Computed values

* LiSb2Te2 [Cm]: r2SCAN+rVV10 mean atomic volume 29.6 A^3/atom
* AuTi2(PO4)3 [R-3c, rhombohedral]: DFT-HSE06 mean atomic volume 12.9 A^3/atom
* CaRhSi [P4/nmm, tetragonal]: DFT-r2SCAN mean atomic volume 19.5 A^3/atom
* Sc4Ru3Sn [P4/mmm, tetragonal]: DFT-PBEsol mean atomic volume 17.2 A^3/atom
* BiTe [R-3m]: DFT-r2SCAN mean atomic volume 36.0 A^3/atom [lab value: BiTe (P-3m1): volume 33.94 Å³/atom (diffraction)]
* Bi2PdO4 [P4/ncc]: DFT-r2SCAN mean atomic volume 15.9 A^3/atom [lab value: volume 15.68 Å³/atom (diffraction)]
* GdHf6NbO16 [P1]: DFT-r2SCAN mean atomic volume 11.8 A^3/atom
* Ca5Sn2 [Cccm, orthorhombic]: DFT-r2SCAN mean atomic volume 32.5 A^3/atom
* Li3Ta2VO6 [Cmcm, orthorhombic]: DFT-r2SCAN mean atomic volume 9.1 A^3/atom
* CoNiBeGe [F-43m, cubic]: DFT-r2SCAN mean atomic volume 10.4 A^3/atom
* NaBi2Te4 [R-3m, rhombohedral]: r2SCAN+rVV10 mean atomic volume 33.0 A^3/atom
* Sr7Sn(BO3)6 [R-3, rhombohedral]: DFT-HSE06 mean atomic volume 13.2 A^3/atom